First-principles data

1. TiVMnFe intermetallic (#99), P = 5 GPa: WC (remark: doubtful: the average over energy may be far from the value at the Fermi level itself, and can even change the other way) density of states N(E) averaged over approximately E_F ± 0.2 eV 0.281 states/eV per atom
2. Zn2SeTe (#160), +1.5% (0001) biaxial strain: PBEsol+D3(BJ) V/N 24.7 A^3/atom
3. yttrium aluminum nitride YAl4N5 (#166), +2% biaxial (10-10) strain at constant perpendicular cell length: PBE average nearest-neighbour interatomic distance 2.117 Å, shortest Y–X distance (X in the first shell) 2.336 Å, maximum first-shell Y–neighbour separation r_max 2.341 Å
4. aluminum gallium antimonide AlGa3Sb4 (#8): LDA avg. NN distance at the Sb site (4 neighbors) 2.631 Å
5. molybdenum carbide Mo6C5 (#12), -0.8% (001) biaxial strain: LAK V/N 11.6 A^3/atom
6. copper bromide CuBr, atomically thin sheet, at the lattice parameters of CuI: PBE calculated bandgap 1.42 eV
7. ZnIn2SiO6 (#187): PBE+D3(BJ) formation energy per atom -1.71 eV per atom
8. LiNbO3-type NiTiO3: HSE06 magnetization M 0.00 μ_B/atom; vs measured: NiTiO3 (R-3): saturation moment per atom = 0.446 μB (in a saturating field, 1.5 K, pulsed-field magnetisation)
9. magnesium indium silicide Mg3In3Si2 (#6), -2.4% (001) biaxial strain: PET-MAD-S 1.6 (machine-learned potential) elastic strain energy 7.352 meV atom⁻¹, average in-plane stress (tensile positive) -2.296 GPa
10. barium lead tin oxide BaPbSn2O6 (#38), +1% (001) biaxial strain: HSE06 calculated E_g^dir 3.187 eV
11. rubidium lithium fluoride Rb4LiF5 (#166): PBEsol crystal density 3.868 g/cc, average nearest-neighbour interatomic distance 2.645 Å, cell length a 3.745 Å, length of lattice vector c 47.07 Å, avg. NN distance at the Rb site (6 neighbors) 2.753 Å
12. antiperovskite Co4N: r²SCAN magnetization M 1.35 μ_B/atom
13. ZnSiN2 (#156): PET-OMat-S (machine-learned potential) stiffness matrix element C44 72.76 GPa
14. scandium bismuth oxide ScBi3O6 (#146): WC calculated bandgap 2.27 eV
15. cobalt iridium silicide CoIrSi4 (#123): MACE-MPA-0 (machine-learned potential) formation energy per atom -0.48 eV per atom
16. ZrV3C4 (R-3m): PET-MAD-S 1.6 (machine-learned potential) (remark: without LO-TO splitting) highest phonon wavenumber at q = 0 (without LO–TO splitting) 752 cm-1
17. Sn4Ge2Se3Te3 (P2/m): PBEsol V/N 26.9 A^3/atom
18. K2PtSeS (#47), -2.4% biaxial (001) strain at constant perpendicular cell length: PET-OMat-S (machine-learned potential) (remark: without LO-TO splitting) highest phonon wavenumber at q = 0 (without LO–TO splitting) 334 cm-1
19. Ge3Si (#12), uniaxial strain ∥ [001]: +3%: MACE-MPA-0 (machine-learned potential) (remark: without LO-TO splitting) highest phonon wavenumber at q = 0 (without LO–TO splitting) 398 cm-1
20. spinel CdAl2O4 (Fd-3m): SevenNet-0 (machine-learned potential) V/N 10.9 A^3/atom
21. Ge2BiSbS5 (#160): rev-vdW-DF2 cell length a 3.868 Å, length of lattice vector c 48.87 Å, crystal density 5.006 g/cc, average nearest-neighbour interatomic distance 2.644 Å, shortest S–X distance (X in the first shell) 2.528 Å, maximum first-shell S–neighbour separation r_max 3.003 Å
22. Sr2HfSiO6 (#225): r²SCAN total (electronic + ionic) dielectric constant 21.1
23. YScAlN3 (Imm2), -2% biaxial strain in the (010) plane: PBE+SOC calculated E_g^dir 1.164 eV
24. thallium gallium antimonide Tl6GaSb (#187): PBE calculated bandgap 0.00 eV
25. Mg4As2Se (#187): revPBE+D3(BJ) lowest Γ-point phonon frequency excluding acoustic modes (imaginary reported as negative) -65.95 cm-1
26. cubic BaTiO3 (Pm-3m), +1.2% biaxial strain in the (001) plane: B3LYP calculated bandgap 3.24 eV; vs measured: unstrained BaTiO3 (Pm-3m): band gap = 3.41 eV (thermal gap from high-temperature equilibrium conductivity (above 600 C), conductivity minimum vs PO2)
27. barium scandium niobium oxide Ba2ScNbO6 (#123): GW (G₀W₀@PBE) calculated bandgap 1.97 eV
28. CuFePt2F12 (P-1), -0.75% uniaxial strain along [100]: PBEsol maximum first-shell Cu–neighbour separation r_max 2.035 Å, ⟨ε_⊥⟩ 0.129 %
29. Co3AgCuIn (P-6m2), at 2.5 GPa: PBEsol calculated bandgap 0.00 eV
30. InB3N3Sb (#25), P = 2 GPa: PBE+D3(BJ) (remark: doubtful) density of states N(E) averaged over approximately E_F ± 0.2 eV 0.215 states/eV per atom
31. strontium sulfide SrS (#225), at the lattice parameters of SrSe: HSE06@PBE calculated E_g^dir 4.171 eV; vs measured: unstrained SrS (NaCl type, Fm-3m): smallest direct gap = 4.83 eV (single crystal, 2 K, direct gap at X point)
32. Sr2HfTiO6 (Pmm2), +3% biaxial strain in the (100) plane: PBEsol V/N 13.4 A^3/atom